Calculated properties

At the HSE06 level, In3AlAs2Bi2 in P3m1 shows a ΔHf of -0.16 eV atom⁻¹. At the r²SCAN+rVV10 level, GaCuRh2 in Fm-3m shows a near-Fermi-level density of states (DOS, window half-width ≈ 0.2 eV) of 0.892 states/eV per atom, a Fermi velocity averaged over the Fermi surface of 3.858 10⁵ m/s, a free-carrier plasma energy averaged over all directions of 6.212 eV and a (ρλ)_avg over directions of 7.305 10⁻¹⁶ Ω m². At the PET-OMat-S (machine-learned potential) level, Pb4SSe2Te in P-4m2 shows a cell volume per atom of 41.5 Å³/atom. At the LDA (VWN) level, full-Heusler AlFeCo2 (ε_biax = -2% in the (001) plane) shows a near-Fermi-level density of states (DOS, window half-width ≈ 0.2 eV) of 0.422 states/eV per atom, a Fermi velocity averaged over the Fermi surface of 4.288 10⁵ m/s, a spin polarisation near the Fermi level of 6.36 % and a largest single-site spin moment (m_max) of 2.634 Bohr magnetons. When CoFe0.5Al0.5 (Pm-3m) is measured, the ordered moment is 2.68 μB (film, 10 nm, for Fe, 300 K, XMCD sum rules). At the PET-OMat-S+D3(BJ) (machine-learned potential) level, HfS2 in R-3m (at 1.5 GPa) shows a cell volume per atom of 21.2 Å³/atom. According to PET-OMat-S (machine-learned potential), kesterite CZTSe has a cell volume per atom of 23.9 Å³/atom. In experiments on Cu2ZnSnSe4 (I-42m), the volume is 22.93 Å³/atom (diffraction). According to optB88-vdW, Cd2K2Cs2Te3Se in C2 has an electron effective mass of 0.13 m₀. At the BEEF-vdW level, Cu2Sn3Al in Fmm2 (-1.2% [010] uniaxial strain) shows a calculated electronic band gap of 0.00 eV.